Simulation summary

According to PBEsol, rhombohedral MgAg3Ga3 in #148 has an elastic stiffness constant C33 of 202.4 GPa, an elastic stiffness constant C44 of 18.81 GPa, a VRH Poisson's ratio of 0.324, a longitudinal wave velocity of the polycrystalline aggregate of 3.872 km/s, an aggregate shear-wave velocity V_S of 1.978 km/s and a Debye temperature (elastic) of 248.2 K. According to PBEsol, the (100) orthorhombic La3PAs2 surface in #71 (film thickness 8.6 Å) (remark: doubtful: the gap is so narrow that the bands may be crossed or inverted) has a calculated min. direct gap of 0.141 eV. In experiments on RhTe6Cl3 (R-3c), a = 14.248 Å (single crystal, 293 K, single-crystal X-ray diffraction). At the r²SCAN+D3(BJ) level, rhombohedral RhTe6Cl3 in #167 shows an a-axis length of 14.40 Å and a lattice constant c of 9.705 Å. At the PBEsol level, the (11-20) hexagonal Ti4AlC2S surface in #187 (film thickness 4.7 Å) shows a workfunction of 3.87 eV. According to PBEsol, a (11-20) film of HgAsP (about 9 Å thick (on the ordered crystal's own axes), with Bi for the outermost P) has a workfunction of 4.12 eV. Measurements on undoped LiTaO3 (R3c) find a band gap of 4.7 eV. According to r2SCAN, a Cu substitutional on Li in ferroelectric lithium tantalate in #161 (1 in every 14 substituted) has a calculated largest energy gap near the Fermi level of 1.882 eV and a calculated HOMO-LUMO gap of 1.882 eV. At the HSE06 level, monoclinic NbTi2Te6 in #12 (remark: doubtful: it includes the strain energy of another functional's geometry) shows a formation enthalpy of -0.71 eV/atom. According to HSE06+D3, orthorhombic ZrGeSSe3 in #36 has an a-axis length of 3.684 Å, a cell parameter along the b axis of 15.26 Å, a lattice constant c of 10.42 Å, a density of 4.908 g/cm³, a mean distance to the closest neighbouring atom of 2.395 Å and an average spacing between adjacent layers of 7.631 Å. At the r2SCAN level, a neutral C-on-N antisite defect (next to 5 Nb and 1 Ta) in monoclinic Ta2Nb4CN5 in #12 (supercell of 36 atoms) shows a density of states within about 0.4 eV of the Fermi energy of 0.293 states/eV per atom. According to r2SCAN, a neutral I vacancy in a sheet of Mg2MnI6 (supercell of 36 atoms) has a net spin magnetisation per cell of 19 μB and a largest local magnetic moment (spin contribution) of 4.519 μB. At the LDA level, tetragonal LiCu2TaSe4 in #111 (remark: doubtful: it includes the strain energy of another functional's geometry) shows a formation enthalpy of -0.62 eV/atom. According to LDA, the (010) orthorhombic TiV3 surface in #63 (film thickness 8.6 Å) (remark: doubtful: it includes the strain energy of another functional's geometry) has a surface energy γ of 2.35 J m⁻². According to r2SCAN, a neutral F vacancy in rhombohedral scandium fluoride in #167 (F-rich case, periodic cell with 32 atoms) (remark: doubtful: it includes the strain energy of another functional's geometry) has a ΔE_f of 6.84 eV. According to HSE06, tetragonal Na2TlPS4 in #121 has a formation enthalpy of -0.81 eV/atom. According to N12, a Br substitutional on Se (site 1 of 2) in tetragonal YCu2BiO2Se2 in #99 (1 in every 8 substituted) (remark: doubtful: the cell, or its vacuum, may be too small for this result) has a substitution energy E_sub of 0.77 eV. At the r2SCAN level, the (010) orthorhombic Ti6RuCu5 surface in #35 (film thickness 6.5 Å) shows a surface energy γ of 1.82 J m⁻².